HSE06+D3 gives Ag2BaS4Sn in I222, no. 23 an E_f of -0.93 eV/atom.
r2SCAN meta-GGA gives corundum-type Mg4O9Ta2 in P-3c1, no. 165 an atomic volume of 10.7 Å^3/atom. In experiments on it, the volume is 10.82 Å³/atom (diffraction).
MACE-MPA-0 (a learned potential that was trained on PBE), at its own relaxed structure and not DFT's gives MgBr2 in P-3m1 an atomic volume of 29.5 Å^3/atom.
r²SCAN+D3 gives trigonal tellurium in P3_121, no. 152 a calculated direct band gap of 0.37 eV. Experiment gives it a band gap of 0.33 eV (hexagonal).
LAK predicts that rhombohedral Bi in R-3m has a polycrystalline shear modulus G of 8.64 GPa, an aggregate Young's modulus of 22.6 GPa, an aggregate Poisson's ratio of 0.311, an elastic modulus C11 of 52.8 GPa, an elastic modulus C12 of 17.4 GPa and an elastic modulus C13 of 13.2 GPa. When it is measured, the shear modulus is 12 GPa, the Young's modulus is 32.5 GPa (polycrystal, 298 K), the Poisson's ratio is 0.33 (isotropic), the C11 is 63.5 GPa (single crystal, 301 K, adiabatic), the C12 is 24.9 GPa (trigonal, single crystal, 298 K, adiabatic) and the C13 is 25.4 GPa (4.2 K, ultrasonic pulse echo).
r²SCAN-L gives CsSbSe2 in P2_1/c, no. 14 an atomic volume of 36.7 Å^3/atom. Measurements on it find a volume of 35.65 Å³/atom (diffraction).
r²SCAN+U gives NiCO3 in R-3c an a of 4.608 Å and a unit-cell edge length c of 14.694 Å. When it is measured, a = 4.598, c = 14.723 Å (calcite type, 299 K, X-ray diffraction).
r2SCAN meta-GGA predicts that Gd3Ga5O12 garnet has a polycrystalline shear modulus G of 86.6 GPa, an aggregate Poisson's ratio of 0.287, an elastic modulus C12 of 119 GPa, an elastic modulus C13 of 119 GPa, an elastic modulus C44 of 89.5 GPa and an elastic modulus C66 of 89.5 GPa. In the lab, it shows a shear modulus of 88.25 GPa (garnet, single crystal, 298 K, Hill average of single-crystal constants, adiabatic, ultrasonic pulse), a Poisson's ratio of 0.281 (garnet, single crystal, 298 K, Hill average of single-crystal constants, adiabatic, ultrasonic pulse), a C12 of 116.01 GPa (garnet, single crystal, 293 K) and a C44 of 90.4 GPa (garnet).
HSEsol predicts that Na2O2 in P-62m has a calculated direct band gap of 4.50 eV.
HSEsol predicts that Magnéli phase tetravanadium heptoxide has an E_f of -2.73 eV/atom. In experiments on it, the formation enthalpy is -631 kcal/mol (298 K).
LAK predicts that zincblende gallium arsenide in F-43m, no. 216 has an atomic volume of 23.9 Å^3/atom. When it is measured, the volume is 22.59 Å³/atom (diffraction).
vdW-DF3-opt2 gives AuCu3-type Pd3Y a net magnetization of 0.00 Bohr magnetons per atom.